First-principles data

Cu (copper) | WC (remark: doubtful) | longitudinal sound velocity vl (polycrystalline) 5.287 km/s | transverse acoustic velocity vT in polycrystalline form 2.533 km/s | Debye temperature from elastic constants 377.8 K [experimental value: longitudinal speed of sound 5.01 km/s (298 K), transverse speed of sound 2.25 km/s (torsion wave in bar), Debye temperature 343 K (calorimetric, low temperature)]
ordered Mg₀.₂Zn₀.₈O (No. 156), +0.5% biaxial strain in the (0001) plane | MACE-MPA-0 (machine-learned potential) | ΔE vs. the undeformed cell 0.404 meV atom⁻¹ | half-trace of the in-plane stress tensor (compression negative) 1.039 GPa
Cs₃La₃Si₂Br₄ (No. 9) | PET-OMat-S+D3(BJ) (machine-learned potential) | compression modulus 19 GPa
Hf₂ZrTaO₈ (No. 25), +0.5% biaxial strain in the (001) plane | DFT (PBEsol) (remark: doubtful) | average DOS within approximately ±0.4 eV of the Fermi level 0.291 states/eV per atom
Ba3TaTi2O9 (P4/mmm), -4.5% uniaxial strain along [100] | DFT (PBE) | net magnetization 0.0 μB/atom
LiCuAg₆O₄ (No. 5), -1% biaxial strain in the (010) plane | DFT (PBE) (remark: doubtful: the cells may differ in a second way, such as a distortion that only some of them made, so their differences needn't come from the stated change) | ΔE vs. the undeformed cell -1.294 meV atom⁻¹ | half-trace of the in-plane stress tensor (compression negative) -0.156 GPa
As₂S₃ (arsenious sulfide) (No. 2), -0.75% uniaxial strain along [100] | PBE+D3(BJ) | cell length a 5.764 angstrom | b 8.560 angstrom | c-axis lattice parameter 9.956 angstrom | D_calc 3.470 g/cm3 | average nearest-neighbor distance 2.282 angstrom | shortest S–neighbor distance in the first coordination shell 2.273 angstrom [experimental value: As2S3 (P-1): a = 5.758, b = 8.717, c = 10.268 Å (single crystal, single-crystal X-ray diffraction, on the paper's own axes); unstrained As2S3 (phase not stated): density 3.43 g/cm³ (300 K)]
Zr₃GeO₈ (No. 10) | rev-vdW-DF2 | hole effective mass mh* harmonically averaged over directions 2.007 m_0
MoVC₂ (No. 166) | DFT (PBEsol) | D_calc 7.494 g/cm3 | average nearest-neighbor distance 2.098 angstrom | cell length a 2.991 angstrom | c-axis lattice parameter 14.66 angstrom | average Mo-site bond length (6 nearest neighbors) 2.154 angstrom
NiPS₃ (nickel hexathiohypodiphosphate) (No. 12), -1% biaxial strain in the (001) plane | r2SCAN+rVV10 | net magnetization 0.0 μB/atom
ordered CdSe₀.₅Te₀.₅ (No. 156), +3% biaxial strain in the (0001) plane, other dimensions held | r2SCAN meta-GGA | ΔE vs. the undeformed cell 15.88 meV atom⁻¹ | half-trace of the in-plane stress tensor (compression negative) 2.696 GPa
ordered CdS₀.₅Te₀.₅ (No. 156), +0.75% biaxial strain in the (0001) plane | SCAN | theoretical band gap 0.4 eV
berlinite (aluminium orthophosphate), -0.8% biaxial strain in the (11-20) plane | r2SCAN meta-GGA (remark: doubtful) | average nearest-neighbor distance 1.559 angstrom | strain component in the direction normal to (112̄0) 0.291 %
beta-lithium metatitanate (No. 15), +2% biaxial strain in the (100) plane | DFT (PBE) | ΔE vs. the undeformed cell 3.573 meV atom⁻¹ | half-trace of the in-plane stress tensor (compression negative) 3.287 GPa
Mg₃P₂ (trimagnesium diphosphide) (No. 164), +1% biaxial strain in the (0001) plane | PET-OMat-S (machine-learned potential) | average volume per atom 20 Å³/atom [experimental value: unstrained Mg3P2 (Pn-3m): volume 20.75 Å³/atom (diffraction)]
Eu2NiGa10 (I4/mmm) | PBE+U | average volume per atom 20 Å³/atom
Zr2Nb4C3N3 (P3m1), +1.2% biaxial strain in the (10-10) plane | SevenNet-0 (machine-learned potential) | average volume per atom 12 Å³/atom
RuCo (No. 221) | DFT (PBEsol) | average volume per atom 12 Å³/atom
Cs₂TiPCl (No. 187) | revTPSS | average DOS within approximately ±0.2 eV of the Fermi level 0.532 states/eV per atom | spin polarization near the Fermi level 82.23 % | largest local magnetic moment (spin contribution) 1.316 Bohr magnetons
TaW3 (Cmmm) | DFT (PBEsol) | isotropic Poisson ratio (VRH) 0.305 | longitudinal sound velocity vl (polycrystalline) 4.990 km/s | transverse acoustic velocity vT in polycrystalline form 2.643 km/s | Debye temperature from elastic constants 348.2 K
CsRbSnF6 (P-3m1), P-3m1 order with 100% unlike pairs | DFT-LDA | electron effective mass 0.61 m_0
Rb₂Te (dirubidium telluride) (No. 194), at 6 GPa | HSE06 hybrid DFT | theoretical band gap 3.1 eV [experimental value: Rb2Te (phase not stated) at ambient pressure: band gap 3.3 eV]
Ga3P2Sb (P3m1), -1% biaxial strain in the (0001) plane | PET-OMAD-S (machine-learned potential) | average volume per atom 22 Å³/atom
B4 magnesium monoxide | rigid-ion Morse (force field) | average volume per atom 12 Å³/atom [experimental value: MgO (Fm-3m): volume 9.33 Å³/atom (diffraction)]